DFT results

[rev-vdW-DF2] Ti2CS2 (I4/mmm), +3.38% shear strain between [110] and [001]: density of states within about 0.2 eV of the Fermi energy = 0.318 states/eV per atom
[PBE] orthorhombic C1 N2 Ta3 (Imm2), +3.38% shear strain between [001] and [100]: density of states within about 0.4 eV of the Fermi energy = 0.229 states/eV per atom
[PBE] Li4TeO5 (P-1), -4.5% biaxial strain in the (010) plane, other dimensions held: conduction-band effective mass = 0.74 m_e
[vdW-DF-C09] monoclinic chromium(II) iodide (P21), +1.5% biaxial strain in the (010) plane: largest on-site spin moment = 3.754 μ_B [lab value: unstrained CrI2 (Cmc21): ordered moment = 2.95 μB (for Cr, 8 K, time-of-flight neutron powder diffraction)]